Simulation summary

With PET-OMat-S (machine-learned potential), we obtain for AgK2NaO2 (I4/mmm, #139) a shear modulus (VRH average) of 12.08 GPa, a Hill-averaged Young's modulus of 31.87 GPa, an elastic stiffness c11 of 46.35 GPa, an elastic stiffness c12 of 8.22 GPa, an elastic stiffness c13 of 12.84 GPa and an elastic stiffness c33 of 137.7 GPa. Calculations on AgCaSeI (R-3m, #166) with vdW-DF3-opt1 yield an E_f of -1.29 eV per atom. With TASK, we obtain for Ba3Br5Cl (Amm2, #38) (remark: doubtful) a hole effective mass (harmonic mean over directions) of 1.467 mₑ. Calculations on HfNb2WN4 (Pmm2) with MS-B86bl yield a near-Fermi-level density of states (DOS, window half-width ≈ 0.2 eV) of 0.202 states/eV per atom. Calculations on WZrK2O6 (Fm-3m, #225) with PET-MAD-S 1.6 (machine-learned potential) yield a shear modulus (VRH average) of 101.5 GPa, a Hill-averaged Young's modulus of 252.7 GPa, an elastic stiffness c11 of 348.5 GPa, an elastic stiffness c12 of 72.87 GPa, an elastic stiffness c44 of 82.59 GPa and a VRH Poisson's ratio of 0.244. With r2SCANh, we obtain for Hf2PbSrO6 (Imm2, #44) (+2% uniaxial deformation along [001]) a computed Eg (direct) of 4.831 eV. With PET-OMAD-S (machine-learned potential), we obtain for scheelite strontium tungsten oxide a direction-averaged lattice contribution to the thermal conductivity at 300 K of 2.302 W/(m·K), a lattice thermal conductivity perpendicular to the c axis at 300 K of 2.418 W/(m·K), a κph ∥ c at 300 K of 2.069 W/(m·K) and a mean phonon thermal conductivity κph at 300 K, excluding phonon-isotope scattering of 2.311 W/(m·K). As measured, it has a thermal conductivity of 3 W/(m K) (single crystal, 298 K), a thermal conductivity of 3.133 W/(m K) (in the basal plane, 303.15 K, laser flash diffusivity with DSC specific heat) and a thermal conductivity of 2.948 W/(m K) (scheelite, along c). With HSE06, we obtain for KRbO2 (C2/c, #15) (+0.75% uniaxial deformation along [001]) (remark: without LO-TO splitting) a top zone-centre optical mode of 887 cm⁻¹. With PBEsol, we obtain for Ta2GaSi (R3m) an E_f of -0.01 eV per atom. Calculations on Nb5Pb (Cmmm) with BEEF-vdW yield an average volume per atom of 19.1 A^3/atom. With r2SCAN, we obtain for Tl4RbK3S4 (P3m1, #156) a hole effective mass (harmonic mean over directions) of 1.169 mₑ, a maximum phonon frequency at Γ (simulation cell) of 224.6 cm⁻¹ and an enthalpy of mixing ΔH_mix from the P3m1 end members RbTlS and KTlS of 0.688 meV atom⁻¹. With HSE06, we obtain for CoHf3 (P4/mmm, #123) a near-Fermi-level density of states (DOS, window half-width ≈ 0.2 eV) of 0.728 states/eV per atom and a Fermi-surface average of vF of 3.516 10⁵ m/s. With PET-OMat-S (machine-learned potential), we obtain for Zn6S2SeTe3 (P3m1) a bulk elastic modulus of 50 GPa. Calculations on SnIn2Pt2 (P-3m1, #164) with LDA (VWN) yield a computed Eg of 0.00 eV. Calculations on galena (lead monosulfide) (Fm-3m, #225) with PBEsol yield an average volume per atom of 25.7 A^3/atom. In experiments on it, the volume is 25.86 Å³/atom (120 K, diffraction). With r2SCAN0, we obtain for AlB2N3 (Imm2, #44) a computed Eg of 5.55 eV. Calculations on AuNaLi2O (P4/mmm, #123) with PBEsol+D3 yield a lowest q = 0 optical phonon frequency ν_opt (minus sign if imaginary) of 69.93 cm⁻¹. With rVV10, we obtain for Sn4HfS6Se4 (P3m1, #156) (biaxially strained by +1.5% in the (0001) plane, cell otherwise fixed) a computed Eg of 0.42 eV. With HISS, we obtain for Y2BaO2 (I4/mmm, #139) a near-Fermi-level density of states (DOS, window half-width ≈ 0.2 eV) of 0.373 states/eV per atom, a shear modulus (VRH average) of 19.97 GPa, a Hill-averaged Young's modulus of 50.76 GPa, an elastic stiffness c11 of 87.15 GPa, an elastic stiffness c12 of 17.03 GPa and an elastic stiffness c13 of 17.07 GPa. With MS2, we obtain for TaHf2CN2 (I4mm, #107) a computed Eg of 0.00 eV. Calculations on W2SrBa2O9 (R-3m, #166) ([1-100]–[0001] shear strain: +2.25%) with r2SCAN yield a computed Eg (direct) of 3.154 eV. With HSE06, we obtain for Cs3Bi2Br9 (P-3m1) (-3% biaxial strain in the (0001) plane) a perpendicular strain ε⊥ along the (0001) normal of 2.311 %. With PBEsol, we obtain for GaAuS2 (Cc, #9) a transverse elastic wave velocity in the polycrystal of 1.635 km/s and a Debye characteristic temperature from elastic data of 196.7 K. With Hartree-Fock, we obtain for GaZn2AgSe4 (I-42m, #121) (+2.4% uniaxial deformation along [110]) (remark: without LO-TO splitting) a top zone-centre optical mode of 249 cm⁻¹. Calculations on TiLi2K2Se4 (C222, #21) ([100]–[001] shear strain: +1.5%) with r2SCAN yield a ΔE vs. the undeformed cell of 0.241 meV atom⁻¹ and a shear stress of 0.189 GPa. With HSE06, we obtain for NaLiBe2As2 (P-3m1) (on the lattice of NaLiBe2P2) a computed Eg of 1.84 eV. Calculations on Sn2Hf2SeS (P4mm, #99) with PBEsol yield an elastic stiffness c44 of 16.64 GPa, a VRH Poisson's ratio of 0.339, a vL (polycrystal) of 4.154 km/s, a transverse elastic wave velocity in the polycrystal of 2.051 km/s and a Debye characteristic temperature from elastic data of 250.9 K. With r2SCAN, we obtain for BiLiRb2 (Cmcm, #63) an average volume per atom of 41.6 A^3/atom. With HSEsol, we obtain for ZnIn3SbTe4 (P1) a computed Eg (direct) of 1.373 eV. Calculations on Sn3Mo2Sb (Fmm2, #42) with PBEsol+SOC (remark: doubtful: it includes the strain energy of another functional's geometry) yield an E_f of -0.06 eV per atom. With TASK, we obtain for Al2AgS3I (Cm, #8) a conduction-band effective mass of 0.32 mₑ. Calculations on Ti2WTaC4 (Pmm2, #25) with HSE06 yield a near-Fermi-level density of states (DOS, window half-width ≈ 0.2 eV) of 0.451 states/eV per atom.